GaAl₄P₄As (space group R3m), at 8 GPa
functional: DFT (PBEsol)
static εr: 10.6

NiCoSi (space group F-43m)
functional: DFT (PBEsol)
D_calc: 6.574 g/cm3
mean NN distance: 2.286 Å
lattice parameter a: 5.280 Å
average distance from the Ni site to its 4 nearest neighbors: 2.286 Å

iron(II) aluminate (space group Fd-3m), +2% uniaxial strain along [110]
functional: DFT (PBE)
maximum site-projected spin moment: 3.485 Bohr magnetons
energy relative to the unstrained structure: 2.272 meV atom⁻¹
longitudinal stress in uniaxial tension (+) or compression (−): 3.997 GPa

Hf₂ZrSe₄Te₂ (space group C2/m), +1.5% biaxial strain in the (100) plane
functional: PBE+D3(BJ)
remark: doubtful
electronic density of states near the Fermi level (within about 0.2 eV): 0.145 states/eV per atom

K₃Mo₂O₇Br (space group P6₃/mmc)
functional: DFT (PBEsol)
formation energy from the elements: -2.09 eV atom⁻¹

InGa₃N₄ (space group P-4m2), +2.4% biaxial strain in the (001) plane, other dimensions held
functional: GFN1-xTB (tight binding)
energy relative to the unstrained structure: 9.868 meV atom⁻¹
mean biaxial stress (tension positive): 4.485 GPa

CeMg (space group Pm-3m), +0.8% uniaxial strain along [001]
functional: PET-OMat-S (machine-learned potential)
energy relative to the unstrained structure: 0.063 meV atom⁻¹
longitudinal stress in uniaxial tension (+) or compression (−): 0.099 GPa

L10 PdPt (space group P4/mmm)
functional: DFT (PBEsol)
lowest zone-center optical phonon frequency (negative if imaginary): 150.8 cm^-1

HfZrTi₂O₈ (space group P-4m2)
functional: DFT (PBE)
remark: doubtful: it includes the strain energy of another functional's geometry
formation energy from the elements: -3.09 eV atom⁻¹

zirconium titanate (space group P2/c), +2.4% biaxial strain in the (001) plane, other dimensions held
functional: PET-OMat-S (machine-learned potential)
energy relative to the unstrained structure: 19.38 meV atom⁻¹
mean biaxial stress (tension positive): 9.248 GPa

BaZn₂PAs (space group P4mm)
functional: DFT (r2SCAN)
lattice parameter a: 4.218 Å
length of lattice vector c: 7.270 Å
D_calc: 4.800 g/cm3
mean NN distance: 2.609 Å

lithium bismuthate (space group R-3c), +2% biaxial strain in the (0001) plane, other dimensions held
functional: MACE-MPA-0 (machine-learned potential)
energy relative to the unstrained structure: 7.486 meV atom⁻¹
mean biaxial stress (tension positive): 4.562 GPa

GaAl₃O₆ (space group R-3)
functional: GW (G0W0 from PBE)
calculated minimum direct energy gap: 7.085 eV
measured: GaAl3O6 (alloy, R-3c): band gap = 7.88 eV (film, XPS energy-loss onset)

Re2O4Cl5 (space group P1), +1.5% biaxial strain in the (001) plane
functional: r2SCAN+rVV10
first-shell Cl bond distance (max.): 2.303 Å
εzz (z normal to the (001) plane): -1.044 %

hexagonal lanthanum(III) bromide, -1.2% biaxial strain in the (0001) plane
functional: vdW-DF2
calculated band gap Eg: 2.60 eV
measured: unstrained LaBr3 (P63/m): optical gap = 5.4 eV (10 K, synchrotron luminescence excitation spectra)

Re2SSe3 (space group P3m1)
functional: PBE+D3(BJ)
D_calc: 9.650 g/cm3
mean NN distance: 2.484 Å
lattice parameter a: 3.168 Å
length of lattice vector c: 12.70 Å
average distance from the Re site to its 6 nearest neighbors: 2.504 Å

cubic lead hafnate (space group Pm-3m), started as Pm-3m
functional: DFT (PBEsol)
remark: doubtful: it includes the strain energy of another functional's geometry
formation energy from the elements: -2.75 eV atom⁻¹

Sc₂In₂Al₃N₇ (space group Cm), -0.75% biaxial strain in the (001) plane
functional: DFT (PBEsol)
orientationally averaged effective hole mass (harmonic average): 0.553 m₀
energy relative to the unstrained structure: 1.742 meV atom⁻¹
mean biaxial stress (tension positive): -3.397 GPa

potassium iron trifluoride (space group P4/mmm), +4.5% shear strain between [001] and [110]
functional: PET-OMat-S (machine-learned potential)
energy relative to the unstrained structure: 2.111 meV atom⁻¹
σ_shear: 1.027 GPa

strontium plumbate (space group Pm-3m)
functional: DFT (PBEsol)
atomic volume: 15.1 Å3/atom
measured: SrPbO3 (Pnma): volume = 14.54 Å³/atom (diffraction)

silicon dioxide (space group Cc)
functional: DFT (PBEsol)
atomic volume: 15.5 Å3/atom
measured: volume = 14.65 Å³/atom (diffraction)

MoSiC₂ (space group P3m1), +4.5% biaxial strain in the (11-20) plane
functional: DFT (PBEsol)
electronic density of states near the Fermi level (within about 0.4 eV): 0.475 states/eV per atom
energy relative to the unstrained structure: 57.93 meV atom⁻¹
mean biaxial stress (tension positive): 18.17 GPa

La₂FeCoO₆ (space group P-1)
functional: MACE-MPA-0 (machine-learned potential)
remark: without LO-TO splitting
highest optical phonon frequency at Γ: 411 cm^-1

indium(I) oxide (space group Pn-3m)
functional: DFT (PBEsol)
electronic density of states near the Fermi level (within about 0.2 eV): 0.505 states/eV per atom
elastic constant C11: 78.18 GPa
elastic constant C12: 48.57 GPa
elastic constant C44: -7.67 GPa

Ge3Si3N8 (space group R-3m)
functional: PET-OMat-S (machine-learned potential)
atomic volume: 9.3 Å3/atom

Cu2InAlO4 (space group P-3m1)
functional: MACE-MPA-0 (machine-learned potential)
remark: without LO-TO splitting
highest optical phonon frequency at Γ: 711 cm^-1

MgSnGe2As4 (space group Cm)
functional: DFT (r2SCAN)
atomic volume: 25.2 Å3/atom

cubic perovskite potassium lead tribromide
functional: DFT (r2SCAN)
average electron effective mass: 0.22 m₀

nickel monoaluminide (space group P2₁3)
functional: DFT (PBE)
electronic density of states near the Fermi level (within about 0.2 eV): 0.308 states/eV per atom

stannous oxide, 2D sheet
functional: DFT-LDA
orientationally averaged effective hole mass (harmonic average): 1.103 m₀

Zn₂Ge (space group Fm-3m)
functional: DFT (r2SCAN)
calculated band gap Eg: 0.00 eV

BST50 (space group Pmm2), +1.5% uniaxial strain along [100]
functional: rigid-ion Morse (force field)
remark: doubtful
atomic volume: 12.5 Å3/atom